Calculated properties

tetragonal InGa2P3 (indium gallium phosphide) (I-4m2), +1.2% biaxial strain in the (001) plane
functional: MS2
calculated smallest direct gap: 1.603 eV

monoclinic Mg2Sn2Se3Te (Cm), -3% biaxial strain in the (100) plane
functional: HSE
calculated smallest direct gap: 1.089 eV

tetragonal MgAg2SiSe4 (I-42m), +3% uniaxial strain along [001]
functional: HSE
calculated smallest direct gap: 1.821 eV
energy relative to the unstrained cell: 2.429 meV/atom
uniaxial stress, positive in tension: 1.055 GPa

trigonal Sc2GaN3 (scandium gallium nitride) (P3m1)
functional: r²SCAN
calculated smallest direct gap: 2.834 eV

Tl3TeBr (C2/m), +3% biaxial strain in the (100) plane
functional: HSE
calculated smallest direct gap: 1.063 eV
energy relative to the unstrained cell: 3.386 meV/atom
mean in-plane stress, positive in tension: 0.401 GPa

rhombohedral Pb2SnBr6 (lead tin bromide) (R-3m), at 2 GPa
functional: rSCAN
calculated smallest direct gap: 2.379 eV

rhombohedral HgPb3Se3Te (R3m), at 6 GPa
functional: r²SCAN
calculated smallest direct gap: 0.302 eV

rhombohedral AuIrSe2 (gold iridium selenide) (R-3m)
functional: N12
calculated smallest direct gap: 1.134 eV

tetragonal BaMgZrSe4 (barium magnesium zirconium selenide) (P4/nbm)
functional: r2SCAN+SOC
calculated smallest direct gap: 2.659 eV

monoclinic SrSnP2O8 (C2/m)
functional: r2SCAN+D3(BJ)
calculated smallest direct gap: 4.853 eV

Li2AlGaI8 (C2), -1.5% uniaxial strain along [001]
functional: LAK
calculated smallest direct gap: 3.323 eV

tetragonal K2SrSnTe4 (potassium strontium tin telluride) (I-42m), +1.5% uniaxial strain along [100]
functional: DFT-LDA
calculated smallest direct gap: 0.769 eV

Sc2InAlN4 (Pm), -2% uniaxial strain along [010]
functional: DSH
calculated smallest direct gap: 3.494 eV

monoclinic InSe (indium selenide) (C2/m), -0.75% biaxial strain in the (100) plane
functional: HSE06+D3
calculated smallest direct gap: 2.067 eV
measured: unstrained InSe (layered): smallest direct gap = 1.42 eV (optical)

SrHOI (P63mc), -3% biaxial strain in the (0001) plane
functional: N12-SX
calculated smallest direct gap: 4.545 eV

orthorhombic ordered ZnS0.4Se0.6 (Imm2)
functional: r2SCAN+D3(BJ)-ATM+SOC
calculated smallest direct gap: 2.024 eV
measured: ZnS0.4Se0.6 (alloy, F-43m): band gap = 2.83 eV (film, optical transmittance)